Simulation summary

compound & symmetry & case & functional & remark & result & expt. \\
\hline
trigonal Y2NAs & P3m1 & - & PBE0 & - & calculated Eg 2.51 eV & - \\
orthorhombic Li2PtP2O7 & Imma & - & PBE+U & - & average electron effective mass 2.98 m₀ & - \\
HfZr3O8 & I-42m & - & MACE-MPA-0 (machine-learned potential) & - & volume 11.7 A^3/atom & - \\
trigonal Ti2NbN3 & P-3m1 & - & DFT (PBE) & - & volume 10.0 A^3/atom & - \\
hexagonal SrNi2Ag3 & P6/mmm & - & DFT-LDA & doubtful: it includes the strain energy of another functional's geometry & enthalpy of formation 0.08 eV atom⁻¹ & - \\
rock-salt RbCl & Fm-3m & - & SCAN & - & volume 35.5 A^3/atom & volume 35.60 Å³/atom (diffraction) \\
monoclinic In4S5Se & C2 & uniaxial [100] strain of +1% & r2SCAN meta-GGA & - & strain energy per atom 0.540 meV per atom; uniaxial normal stress (compression negative) 0.747 GPa & - \\
rock-salt BN & - & - & GW (G0W0@PBE) & - & calculated Eg 1.64 eV & BN (phase not stated): band gap 5.9 eV (298 K) \\
tetragonal TiTaNbC3 & I4mm & (001)-plane biaxial strain: -1.6% & r2SCAN meta-GGA & - & volume 10.6 A^3/atom & - \\
trigonal Sc3YIn2Ga3As9 & P31m & - & MACE-MPA-0 (machine-learned potential) & without LO-TO splitting & highest Γ-point phonon frequency 222 cm⁻¹ & - \\
trigonal NaCuFeF6 & P321 & - & r2SCAN meta-GGA & - & maximum site-projected spin moment 4.270 Bohr magnetons & - \\
monoclinic Co2PtNiSi4 & Pm & at the lattice parameters of Ir2PtNiSi4 & r2SCAN meta-GGA & - & near-Fermi-level density of states (DOS, window half-width ≈ 0.2 eV) 0.255 states/eV per atom & - \\
trigonal TiMoN2 & P-3m1 & (0001)-plane biaxial strain: +0.5% & DFT (PBE) & - & average Fermi velocity 3.302 10⁵ m/s; strain energy per atom 0.953 meV per atom; direction-averaged in-plane stress σip (positive for tension) 3.036 GPa & - \\
hexagonal ReSSe & P63mc & under 4 GPa pressure & DFT (PBEsol) & - & near-Fermi-level density of states (DOS, window half-width ≈ 0.2 eV) 0.702 states/eV per atom & - \\
tetragonal Na2TaNbO6 & P4/mmm & - & r2SCAN meta-GGA & doubtful: it includes the strain energy of another functional's geometry & E − E(Pm) 6.19 meV per atom & - \\
orthorhombic YF3 & Pnma & (001)-plane biaxial strain: +1.5% & mBJ & - & calculated minimum vertical band gap 8.962 eV & - \\